First-principles data

Within DFT-r2SCAN, Pt5Cu4Al (space group P4/mmm) is found to have a mean Bader effective charge QB of Pt of -0.76 e, a mean Bader effective charge QB of Cu of 0.39 e and a mean Bader effective charge QB of Al of 2.25 e.
Within r2SCAN+U, Be2CoCl6 (space group C2/c) is found to have a mean Bader effective charge QB of Be of 1.73 e, a mean Bader effective charge QB of Co of 1.26 e and a mean Bader effective charge QB of Cl of -0.78 e.
ZrFe6Ge6 (space group P6/mmm) was studied in DFT-r2SCAN, where its electron occupation of the 4d subshell per zirconium atom equals 3.3, its occupied Zr 4d band centre relative to EF equals -2.52 eV, its electron occupation of the 3d subshell per iron atom equals 6.8, its occupied Fe 3d band centre relative to EF equals -2.89 eV, its electron occupation of the 4s subshell per germanium atom equals 1.4 and its occupied Ge 4s band centre relative to EF equals -9.31 eV.
Within r2SCAN+rVV10, NpPb₂Tl₃Te₆ (space group C2/m, monoclinic) is found to have a Np atomic magnetic moment μ(Np) of 3.31 μ_B.
Within DFT-r2SCAN, filled skutterudite Ru₄NdP₁₂ is found to have an incompressibility of 175 GPa.
Within r2SCAN+rVV10, SrRaAs₆ (space group Cm, monoclinic) is found to have a bulk resistivity times mean free path along the axis where the product is largest of 966 ×10⁻¹⁶ Ω m².
Al₇Pd₁₆Zr₆ (space group Fm3̄m, cubic) was studied in DFT-r2SCAN, where its D(EF) equals 0.52 per eV per atom.
Within DFT-r2SCAN, Sn₄GaAu₅ (space group P1, triclinic) is found to have an atomic volume of 21 Å3/atom.
Within r2SCAN+rVV10, SrSe₄Br₆ (space group P1̄, triclinic) is found to have a principal component of the electric field gradient at the strontium site of -5.88 ×10²¹ V/m², a quadrupole asymmetry parameter for strontium of 0.48, a magnitude of CQ(Sr) of 43.3 MHz and a highest ν_NQR(Sr) of 7.09 MHz.
IrZr₄N₂ (space group Cmcm, orthorhombic) was studied in DFT-r2SCAN, where its unscreened free-carrier plasma energy ħω_p equals 3.44 eV, its lowest unscreened intraband plasma energy over electric-field directions equals 2.05 eV, its lowest-energy plasmon equals 15.36 eV, its plasmonic quality factor −ε1/ε2 at 633 nm equals 0.13, its solar absorptance of an opaque sample equals 44 % and its visible transmittance T_vis at a film thickness of 10 nm equals 32 %.
langbeinite-type K₂Zn₂S₃O₁₂ was studied in r2SCAN shifted to the HSE06 gap, where its zero-frequency electronic refractive index equals 1.61, its ε_inf equals 2.60, its optical constant n at 589 nm equals 1.62, its Abbe value equals 81, its absorption threshold for vertical transitions at α = 1 μm⁻¹ equals 7.79 eV and its theoretical optical absorption onset relative to Eg equals 0.94 eV. As measured, it has a refractive index of 1.592 (powder, at 589 nm, grain immersion).
Within DFT-r2SCAN, CuRh₃Mg₄ (space group I4/mmm, tetragonal) is found to have an ωp of 5.35 eV, a square root of the mean-square Fermi velocity of 7.41 ×10⁵ m/s, a resistivity–mean free path product (ρλ) of 13.7 ×10⁻¹⁶ Ω m², a minimum plasma frequency of 4.99 eV, a largest principal plasma frequency of 5.52 eV and a product of bulk resistivity and mean free path (ρ0λ) along the optimal axis of 12.7 ×10⁻¹⁶ Ω m².